Simulation summary

PbIn2Te3 (Immm, no. 71); r²SCAN+rVV10; formation energy per atom: -0.4 eV atom⁻¹
Mg3Hf2N4 (R-3m, no. 166); DFT-PBEsol; formation energy per atom: -1.3 eV atom⁻¹
BiSn2Te3 (Cmcm, no. 63); vdW-DF-cx; formation energy per atom: -0.2 eV atom⁻¹
KYMg2Se4 (P-3m1, no. 164); DFT-r2SCAN; formation energy per atom: -1.7 eV atom⁻¹
Ge2WO6 (P4_2/mnm, no. 136); r²SCAN+U; formation energy per atom: -1.9 eV atom⁻¹
Ag3Sn2Si3P6 (I-43m); r²SCAN+rVV10; formation energy per atom: -0.2 eV atom⁻¹
AlSiCN (P3m1); r²SCAN+rVV10; formation energy per atom: -1.0 eV atom⁻¹
ZrSi (F-43m, no. 216); r²SCAN+rVV10; formation energy per atom: 0.4 eV atom⁻¹; vs experiment: ZrSi (FeB type, Pnma): formation enthalpy = -37 kcal/mol (298 K)
CaWO4 (I4_1/a, no. 88); DFT-HSE06; formation energy per atom: -2.7 eV atom⁻¹; vs experiment: formation enthalpy = -387 kcal/mol (298 K)
CaNiC (P4_2/mmc, no. 131); DFT-r2SCAN; formation energy per atom: 0.0 eV atom⁻¹
InZr3N4 (R-3m, no. 166); DFT-r2SCAN; formation energy per atom: -1.4 eV atom⁻¹
MgScGaS4 (Pnma, no. 62), spin polarisation off; DFT-r2SCAN; formation energy per atom: -1.6 eV atom⁻¹
TlBiZr2Se6 (R-3); DFT-r2SCAN; formation energy per atom: -1.1 eV atom⁻¹
Sc5GaS4 (I4/m, no. 87); DFT-r2SCAN; formation energy per atom: -1.8 eV atom⁻¹
Cs2Cd2Te3 (C2/c, no. 15); DFT-r2SCAN; formation energy per atom: -0.9 eV atom⁻¹
K3BiTe3 (P2_13, no. 198); r²SCAN+rVV10; formation energy per atom: -0.9 eV atom⁻¹
InAl4As5 (I-4m2); r²SCAN+rVV10; formation energy per atom: -0.5 eV atom⁻¹
HfZrCl8 (C2, no. 5); r²SCAN+rVV10; formation energy per atom: -2.1 eV atom⁻¹
MgBe3Te4 (I-42m, no. 121); DFT-r2SCAN; formation energy per atom: -0.6 eV atom⁻¹
Be9Sb2SiTe8 (P-4m2, no. 115); r²SCAN+rVV10; formation energy per atom: -0.4 eV atom⁻¹
Ca2YC6 (Immm, no. 71); DFT-r2SCAN; formation energy per atom: -0.2 eV atom⁻¹
Mg2CuAgSb2 (I-4c2, no. 120); r²SCAN+rVV10; formation energy per atom: -0.3 eV atom⁻¹
Sc2O (Pn-3m, no. 224); DFT-r2SCAN; formation energy per atom: -2.0 eV atom⁻¹
MoO3 (R3); DFT-r2SCAN; formation energy per atom: -2.1 eV atom⁻¹; vs experiment: MoO3 (Pnma): formation enthalpy = -745.3 kJ/mol (298 K, Kubaschewski thermochemical tables)